First-principles data

crystal; space group; case; functional; remark; result; experiment
TaNb3P4; C2; +1.5% biaxial strain in the (001) plane; GGA-PBE; -; computed band-gap energy 0.0 eV; -
Pd₅CoSi₂Ge; Pm; -; GGA-PBEsol; -; average DOS within approximately ±0.2 eV of the Fermi level 0.463 states/eV per atom; -
Na₆CTe; P-6m2; -; MACE-MPA-0 (machine-learned potential); -; volume per atom 26 Å^3/atom; -
cubic perovskite SrTiO₃; -; -1% strain applied along the [001] axis; PET-OMAD-S (machine-learned potential); -; "E(ε) − E(0) 1.098 meV per atom; uniaxial stress (tension positive) -3.019 GPa"; -
CuGaSi; F-43m; -; PET-OMat-S (machine-learned potential); -; B_0 84 GPa; -
6H-SiC; P63mc; started as P63mc (form 2); GGA-PBEsol; -; E − E(P63mc, form 1) -0.03 meV per atom; -
InGa₃O₆; R3; -2.25% strain along the [0001] axis, no transverse cell relaxation; PET-MAD-S 1.6+D3(BJ) (machine-learned potential); -; "E(ε) − E(0) 5.209 meV per atom; uniaxial stress (tension positive) -7.352 GPa"; -
w-BN; P6₃mc; (10-10) biaxial strain, ε_∥ = +2%, ε_⊥ = 0; GW (G0W0 from PBE); -; computed lowest direct bandgap 9.954 eV; BN (hexagonal (layered), P63/mmc): smallest direct gap 6.42 eV (film, 300 K, photocurrent excitation spectroscopy)
Ta₂PSbS₂; Cm; +2.25% [010]/[100] shear strain; PW91; -; average DOS within approximately ±0.2 eV of the Fermi level 0.329 states/eV per atom; -
MgZnO₂; P-3m1; -; rigid-ion Morse (force field); -; volume per atom 9 Å^3/atom; -
CdI2-type VTe₂; -; -; GGA-PBEsol; -; net spin moment 0.2 Bohr magnetons per atom; -
Ba₂PCl; R-3m; -1.6% strain applied along the [11-20] axis; GGA-PBEsol; -; lowest Γ-point phonon frequency excluding acoustic modes (imaginary reported as negative) 74.35 cm⁻¹; -
Hf₂ZrNbSi₄; Pmmm; pressurized to 12 GPa; MACE-MPA-0 (machine-learned potential); -; volume per atom 16 Å^3/atom; -
Ge₃Bi₂Te₆; R3m; +0.5% (0001) biaxial strain; r2SCAN+rVV10; -; out-of-plane strain normal to (0001) -0.593 %; -
Ga₂Se₂Te; -; two-dimensional structure, cell parameters taken from Sb₂Se₂Te; r²SCAN; doubtful; vacuum work function 6.2 eV; -
wurtzite AlN; P63mc; +2% uniaxial strain along [0001]; GW (G0W0 from LDA); -; computed lowest direct bandgap 5.665 eV; unstrained AlN (adamantine, P63mc): band gap 6.2 eV (300 K)
ZnCd₃S₂Se₂; P3m1; -; GGA-PBEsol; -; computed band-gap energy 0.7 eV; -
SiO₂; P6₂22; -; HSE; -; computed band-gap energy 7.5 eV; SiO2 (amorphous, fused silica): band gap 9.0 eV (298 K)
BaPdAgIn₂; I4mm; -; SevenNet-0 (machine-learned potential); -; B_0 50 GPa; -
NaLiP₂F₁₂; R-3m; -; GGA-PBE; -; average electron effective mass 0.73 m_0; -
B₂PAs; P-4m2; -; GFN1-xTB (tight binding); -; "single-crystal elastic constant C33 289.4 GPa; single-crystal elastic constant C44 155.3 GPa; VRH Poisson's ratio 0.174; empirically estimated Vickers hardness 19.82 GPa; aggregate compressional wave velocity V_P 8.872 km s⁻¹; aggregate shear-wave velocity V_S 5.575 km s⁻¹"; -
In₃PAs₂; C222; -; MACE-MPA-0 (machine-learned potential); -; volume per atom 29 Å^3/atom; -
Pd2FeCo; Pmm2; -; GGA-PBE; -; computed band-gap energy 0.0 eV; -
Mn₂FePtPd₄; Pmm2; cell parameters taken from Mn₂FePtNi₄; GGA-PBE; -; "average DOS within approximately ±0.2 eV of the Fermi level 0.983 states/eV per atom; spin polarization ratio near the Fermi energy 38.03 %; maximum site-projected spin moment 3.349 Bohr magnetons"; -
Y₂O₃; P2₁/m; -0.75% (010) biaxial strain; r²SCAN; -; volume per atom 14 Å^3/atom; unstrained Y2O3 (Ia-3): volume 14.90 Å³/atom (295 K, diffraction)
β-FeSe; P4/nmm; -; LDA; "not the ground state; doubtful"; enthalpy of formation -0.4 eV atom⁻¹; formation enthalpy -75.3 kJ/mol, or -0.39 eV/atom (298 K)
LuIn₃; Pm-3m; -; LDA; doubtful; mean carrier speed at the Fermi energy 7.343 10⁵ m/s; -
Mg₂GeSiO₆; R3; R3 chemical order, 25% hetero-pairs; MACE-MPA-0 (machine-learned potential); -; volume per atom 10 Å^3/atom; -
beta-Li₃N; -; +1.5% (10-10) biaxial strain; LDA; -; "c 6.252 Å; density ρ 1.772 g/cm^3; mean NN distance 2.020 Å; shortest Li–neighbor distance in the first coordination shell 1.989 Å; largest Li–ligand distance in the first coordination shell 2.298 Å; out-of-plane strain normal to (10-10) -0.682 %"; "unstrained Li3N (P63/mmc): a = 3.552, c = 6.311 Å (powder, 293 K); unstrained Li3N (hexagonal, P6/mmm): density 1.2954 g/cm³"
Li₂AgCl₃; Immm; +0.8% (100) biaxial strain; GGA-PBE; -; computed lowest direct bandgap 3.600 eV; -
Ga₃P₂Sb; P3m1; -; r²SCAN; doubtful: it includes the strain energy of another functional's geometry; enthalpy of formation -0.3 eV atom⁻¹; -
Ru₃Rh; P-6m2; (0001) biaxial strain, ε_∥ = -1.5%, ε_⊥ = 0; GGA-PBE; without LO-TO splitting; top zone-centre optical mode 265 cm⁻¹; -